Computed values

PET-OMat-S (machine-learned potential) gives MnFePtNi9 (P4mm) (remark: without LO-TO splitting) a highest zone-center phonon frequency of 278 cm-1.
DFT-PBEsol gives rutile titanium dioxide (P42/mnm, No. 136) ((001) biaxial strain, ε = +0.5%) (remark: without LO-TO splitting) a highest zone-center phonon frequency of 785 cm-1. When unstrained TiO2 (rutile, P42/mnm) is measured, the highest zone-centre phonon is 826 cm⁻¹ (single crystal, B2g mode).
SevenNet-0 (machine-learned potential) predicts that In3Ga2AlN6 (Cm, No. 8) (remark: without LO-TO splitting) has a highest zone-center phonon frequency of 640 cm-1.
PET-OMat-S (machine-learned potential) gives GeSi5C6 (P31m, No. 157) (remark: without LO-TO splitting) a highest zone-center phonon frequency of 825 cm-1.
vdW-DF-C09 gives SrAuAs (P63/mmc, No. 194) ((10-10) biaxial strain, ε = -3%) (remark: without LO-TO splitting) a highest zone-center phonon frequency of 197 cm-1.
DFT-PBE predicts that ordered Mg0.25Zn0.75Se (Cm, No. 8) (remark: without LO-TO splitting) has a highest zone-center phonon frequency of 298 cm-1.
DFT-PBEsol predicts that ordered LuGa0.5Al0.5O3 (R3, No. 146) (remark: without LO-TO splitting) has a highest zone-center phonon frequency of 669 cm-1.
CHGNet 0.3.0 (machine-learned potential) predicts that zinc-blende ZnO (remark: without LO-TO splitting) has a highest zone-center phonon frequency of 336 cm-1. Measurements on ZnO (P63mc) find a highest zone-centre phonon of 551.7 cm⁻¹ (single crystal, 10 K, inelastic neutron scattering).
revPBE gives Pd3Li (Pm-3m, No. 221) (remark: without LO-TO splitting) a highest zone-center phonon frequency of 362 cm-1.
DFT-PBEsol predicts that TiMoN2 (P63/mmc, No. 194) (remark: without LO-TO splitting) has a highest zone-center phonon frequency of 624 cm-1.
DFT-PBEsol gives Cs3NbO8 (I-42m, No. 121) (fixed Rb3NbO8 cell) (remark: without LO-TO splitting) a highest zone-center phonon frequency of 917 cm-1.
SevenNet-l3i5 (machine-learned potential) predicts that Pb2Zn5S6Se (R3m, No. 160) (remark: without LO-TO splitting) has a highest zone-center phonon frequency of 303 cm-1.
MACE-MPA-0 (machine-learned potential) gives Pb2HfTiO6 (P4/mmm) (remark: without LO-TO splitting) a highest zone-center phonon frequency of 718 cm-1.
DFT-PBE predicts that NbW (Cmmm, No. 65) (+1.5% uniaxial deformation along [010], cell otherwise fixed) (remark: without LO-TO splitting) has a highest zone-center phonon frequency of 219 cm-1.
PET-OMat-S (machine-learned potential) predicts that Pt3CoGeSi3 (Pm) (remark: without LO-TO splitting) has a highest zone-center phonon frequency of 429 cm-1.
DFT (LDA) predicts that YHF2 (P4/mmm, No. 123) (remark: without LO-TO splitting) has a highest zone-center phonon frequency of 1424 cm-1.
DFT (LDA) predicts that B1 silver fluoride (uniaxial strain ∥ [001]: +2.4%) (remark: without LO-TO splitting) has a highest zone-center phonon frequency of 232 cm-1. In the lab, unstrained AgF (Fm-3m) shows a zone-centre TO phonon of 176 cm⁻¹ (low temperature).
PET-OMat-S (machine-learned potential) predicts that PtPd2NiGe4 (Pm) (remark: without LO-TO splitting) has a highest zone-center phonon frequency of 244 cm-1.
MACE-MPA-0 (machine-learned potential) predicts that YInAlN3 (Imm2, No. 44) (remark: without LO-TO splitting) has a highest zone-center phonon frequency of 548 cm-1.
PET-OMAD-S (machine-learned potential) predicts that HgZn2SeTe2 (P3m1) (+4.5% biaxial strain in the (10-10) plane) (remark: without LO-TO splitting) has a highest zone-center phonon frequency of 190 cm-1.
DFT-PBE predicts that ordered Hf0.75Zr0.25N (Pm-3m, No. 221) (remark: without LO-TO splitting) has a highest zone-center phonon frequency of 528 cm-1.
MACE-MPA-0 (machine-learned potential) gives LiC (Immm, No. 71) (+4.5% biaxial strain in (001), no Poisson relaxation) (remark: without LO-TO splitting) a highest zone-center phonon frequency of 1766 cm-1. When unstrained LiC (Immm) is measured, the highest zone-centre phonon is 1872 cm⁻¹ (powder, Raman at room temperature).
MACE-MPA-0 (machine-learned potential) predicts that CuPt-ordered Ga0.5Al0.5As (remark: without LO-TO splitting) has a highest zone-center phonon frequency of 330 cm-1.
MACE-MPA-0 (machine-learned potential) gives Rh3Si2 (P-3m1, No. 164) ((0001) biaxial strain, ε = -2%) (remark: without LO-TO splitting) a highest zone-center phonon frequency of 368 cm-1.